Simulation summary

Compound, Symmetry, Case, Theory, Remark, Result, expt.
Co6SnTeSe, I4mm, no spin, PBEsol, -, length of lattice vector a 3.678 Å; average nearest-neighbor distance 2.428 Å, -
MgCdS2, P4/mmm, at 3 GPa, HSE06, -, length of lattice vector a 3.735 Å; unit cell dimension c 5.287 Å; density ρ 4.521 g/cm3; average nearest-neighbor distance 2.641 Å; shortest Mg nearest-neighbour distance 2.641 Å; longest Mg–neighbour distance in the first coordination sphere 2.643 Å, -
PbGa₂, I4/mmm, -, r2SCAN, "doubtful: the k-mesh, or the interpolation on it, may be too coarse", length of lattice vector a 3.500 Å; unit cell dimension c 11.22 Å, -
β′-MoO₃, -, -, r2SCAN, -, length of lattice vector a 7.206 Å; b lattice parameter 7.622 Å; unit cell dimension c 10.53 Å; density ρ 4.455 g/cm3; average nearest-neighbor distance 1.767 Å; β angle of the conventional unit cell 132.1 deg, "a = 7.425 Å (neutron powder diffraction, on the paper's own axes); MoO3 (molybdite, Pnma): density 4.72 g/cm³"
Ir₄AgCu, Amm2, -2.4% uniaxial strain along [010], r2SCAN, -, length of lattice vector a 4.517 Å; b lattice parameter 7.852 Å; unit cell dimension c 4.787 Å; density ρ 18.39 g/cm3; average nearest-neighbor distance 2.578 Å; shortest Ag nearest-neighbour distance 2.643 Å, -
Nb₂CoIrNi₈, P4̄m2, -, PBEsol, -, length of lattice vector a 4.629 Å; unit cell dimension c 6.548 Å; density ρ 10.73 g/cm3; average nearest-neighbor distance 2.432 Å; shortest Nb nearest-neighbour distance 2.704 Å; longest Nb–neighbour distance in the first coordination sphere 2.842 Å, -
C18H10Te4, P-1, at 3 GPa, r²SCAN+D3(BJ), -, length of lattice vector a 6.562 Å; unit cell dimension c 8.244 Å; density ρ 3.434 g/cm3; average nearest-neighbor distance 1.283 Å; shortest H nearest-neighbour distance 1.076 Å; longest H–neighbour distance in the first coordination sphere 1.088 Å, -
RhPd₈, I4/mmm, +0.75% biaxial strain in the (001) plane, r2SCAN, -, length of lattice vector a 8.340 Å; unit cell dimension c 3.856 Å; density ρ 11.82 g/cm3; average nearest-neighbor distance 2.744 Å; shortest Pd nearest-neighbour distance 2.742 Å; longest Pd–neighbour distance in the first coordination sphere 2.806 Å, -
S, C2/c, -, HSE06+D3, -, length of lattice vector a 5.585 Å; b lattice parameter 8.135 Å; unit cell dimension c 5.390 Å; density ρ 1.968 g/cm3; average nearest-neighbor distance 1.970 Å; β angle of the conventional unit cell 117.9 deg, "a = 12.533, b = 10.275 Å (single crystal, 163 K, single-crystal X-ray diffraction, on the paper's own axes), density 2.103 g/cm³ (S10, 163 K)"
TaRh, P4/nmm, -, r2SCAN, -, length of lattice vector a 3.266 Å; unit cell dimension c 6.030 Å; density ρ 14.66 g/cm3; average nearest-neighbor distance 2.620 Å, -
Hf₃Ti₂Se₉Te, P3m1, -4.5% uniaxial strain along [11-20], r²SCAN+D3(BJ), -, length of lattice vector a 3.677 Å; unit cell dimension c 31.24 Å; density ρ 6.867 g/cm3; average nearest-neighbor distance 2.607 Å; shortest Te nearest-neighbour distance 2.770 Å; longest Te–neighbour distance in the first coordination sphere 2.805 Å, -
P₄SO₆, P2₁/c, at 3 GPa, r²SCAN+D3(BJ), -, length of lattice vector a 7.911 Å; b lattice parameter 8.579 Å; unit cell dimension c 8.892 Å; density ρ 2.777 g/cm3; average nearest-neighbor distance 1.643 Å; shortest P nearest-neighbour distance 1.586 Å, -
C₁₈H₁₂N₂O₂, P1̄, -, rVV10, doubtful, length of lattice vector a 3.773 Å, "a = 3.817, b = 6.516, c = 13.531 Å (single crystal, 293 K, single-crystal X-ray diffraction, on the paper's own axes)"
Hf₃FeCo₂, P4/mmm, -, PBEsol, -, length of lattice vector a 3.102 Å; unit cell dimension c 9.321 Å; density ρ 13.13 g/cm3; average nearest-neighbor distance 2.681 Å, -
Tb₃Eu₂BSi₃, P6₃/mcm, -, PBE+U, -, length of lattice vector a 8.828 Å; unit cell dimension c 6.428 Å, -
InGaAl4N2P4, Cm, -, HSE06, -, length of lattice vector a 6.339 Å; b lattice parameter 11.00 Å; unit cell dimension c 6.334 Å; density ρ 3.523 g/cm3; average nearest-neighbor distance 2.080 Å; β angle of the conventional unit cell 108.5 deg, -
TaNbW₂C₃, R3m, -, r2SCAN, -, length of lattice vector a 3.082 Å; unit cell dimension c 30.21 Å; density ρ 13.59 g/cm3; average nearest-neighbor distance 2.159 Å, -
Sc4CoCu3, P4/mmm, -, PBEsol, -, length of lattice vector a 3.162 Å; unit cell dimension c 12.88 Å; density ρ 5.540 g/cm3; average nearest-neighbor distance 2.742 Å; shortest Co nearest-neighbour distance 2.695 Å; longest Co–neighbour distance in the first coordination sphere 2.695 Å, -
Hf₄NbFe₅, P4/mmm, no spin, PBEsol, -, length of lattice vector a 3.078 Å; unit cell dimension c 15.36 Å; density ρ 12.39 g/cm3; average nearest-neighbor distance 2.651 Å, -
Au₃In, Pmmn, +1.5% biaxial strain in the (001) plane, r2SCAN, -, length of lattice vector a 4.768 Å; b lattice parameter 6.115 Å; unit cell dimension c 5.098 Å; density ρ 15.77 g/cm3; average nearest-neighbor distance 2.927 Å; shortest In nearest-neighbour distance 2.930 Å, "Au3In (Pmmn): a = 4.746, b = 5.864, c = 5.168 Å (diffraction, on the paper's own axes)"
Mn₂Co₃Ge, P3̄m1, at 6 GPa, r2SCAN, -, length of lattice vector a 3.979 Å; unit cell dimension c 4.892 Å; density ρ 8.896 g/cm3; average nearest-neighbor distance 2.434 Å; mean distance d_avg of the 8 nearest atoms from the Co site 2.440 Å, -
alpha-BiFeO₃, -, -1% biaxial strain in the (11-20) plane, HSE06, -, length of lattice vector a 5.546 Å; unit cell dimension c 13.84 Å; density ρ 8.387 g/cm3; average nearest-neighbor distance 2.002 Å; shortest Bi nearest-neighbour distance 2.237 Å; longest Bi–neighbour distance in the first coordination sphere 2.543 Å, "unstrained BiFeO3 (R3c): density 8.38 g/cm³ (bulk); unstrained BiFeO3 (rhombohedral distorted perovskite, R3c): a = 5.582, c = 13.869 Å (300 K, hexagonal setting, X-ray powder diffraction refinement)"
MgHg2ZnTe4, R3m, -, HSE06, -, length of lattice vector a 4.553 Å; unit cell dimension c 44.53 Å; density ρ 6.240 g/cm3; average nearest-neighbor distance 2.759 Å, -
CH₃N₃O₂S, P1̄, at 0.5 GPa, r²SCAN+D3(BJ), -, length of lattice vector a 5.547 Å; b lattice parameter 5.855 Å; unit cell dimension c 7.345 Å; density ρ 1.875 g/cm3; average nearest-neighbor distance 1.214 Å; shortest O nearest-neighbour distance 1.434 Å, "CH3N3O2S (P-1): a = 5.624, b = 5.95, c = 7.633 Å (single crystal, 120 K, single-crystal X-ray diffraction, on the paper's own axes)"